Calculated properties

| Compound | Symmetry | Functional | Remark | Volume [Å³/atom] | observed |
|---|---|---|---|---|---|
| BiSbSe3 | #160 | PET-MAD-S 1.6+D3(BJ) (machine-learned potential) | - | 28 | - |
| 3R-gallium selenide | - | PBE+D3(BJ) | - | 25 | GaSe (P63/mmc): volume 24.13 Å³/atom (diffraction) |
| NaAuTe | #194 | PBE | - | 28 | volume 25.54 Å³/atom (diffraction) |
| ordered Sn0.5Ge0.5O2 | #65 | SevenNet-0 (machine-learned potential) | - | 11 | - |
| SnGeSi4O12 | #5 | PBE | - | 12 | - |
| ordered HfS1.5Se0.5 | #8 | r²SCAN+D3(BJ)+SOC | - | 23 | - |
| Mg3B2S6 | Pnnm | PET-MAD-S 1.6 (machine-learned potential) | - | 18 | - |
| ordered CdSe0.5Te0.5 | #156 | PET-MAD-S 1.6 (machine-learned potential) | - | 32 | - |
| In4PN3 | P-43m | PBE | - | 18 | - |
| KNaSb2O6 | #146 | MACE-MPA-0 (machine-learned potential) | - | 15 | - |
| ordered In0.5Ga0.5As | #156 | PET-MAD-S 1.6 (machine-learned potential) | - | 26 | - |
| In6Se5S | #8 | PET-OMat-S+D3(BJ) (machine-learned potential) | - | 29 | - |
| aluminum oxide (Al2O3) | #148 | SevenNet-0+D3(BJ) (machine-learned potential) | - | 9 | Al2O3 (R-3c): volume 8.53 Å³/atom (diffraction) |
| PtAu | #123 | PBEsol | - | 16 | - |
| ordered In0.75Ga0.25Se | #121 | PW91 | - | 28 | - |
| silver (Ag) | #225 | SCC-DFTB (tight binding) | - | 19 | volume 17.05 Å³/atom (293 K, diffraction) |
| AlB3P4 | #215 | PBE | - | 14 | - |
| In3Ga9TeSe2S9 | #157 | PBE+D3(BJ) | - | 24 | - |
| L12 TiCo3 | - | SevenNet-l3i5 (machine-learned potential) | - | 12 | volume 11.38 Å³/atom (diffraction) |
| zinc-blende ZnS | - | PET-OMat-S+D3(BJ) (machine-learned potential) | - | 19 | volume 19.78 Å³/atom (diffraction) |
| InGa2N3 | #8 | MACE-MPA-0 (machine-learned potential) | - | 13 | - |
| PdCd2Al | #6 | PBEsol | - | 18 | - |
| Ni4Fe3Pt | #139 | PBEsol | - | 11 | - |
| NbWS4 | #8 | PBE+D3(BJ) | - | 18 | - |
| Rb3TaO8 | #121 | r²SCAN | - | 17 | volume 16.76 Å³/atom (diffraction) |
| Mg2CdZn3O6 | #8 | r²SCAN+D3(BJ)-ATM | - | 12 | - |
| InCl | Cmcm | r²SCAN | - | 30 | InCl (P213): volume 29.56 Å³/atom (diffraction) |
| Au2P3TeI2 | Pm | optB88-vdW | - | 27 | - |
| zinc (Zn) | #63 | PET-MAD-S 1.6 (machine-learned potential) | doubtful: it relaxed to a cell whose proportions differ from the given one's by over 8% | 15 | Zn (P63/mmc): volume 15.21 Å³/atom (diffraction) |
| MgHgCd2Te4 | #82 | LDA | - | 33 | - |
| rock-salt calcium telluride | - | PBEsol | - | 31 | volume 31.93 Å³/atom (diffraction) |
| K2TaNbO6 | #44 | PW91 | - | 13 | - |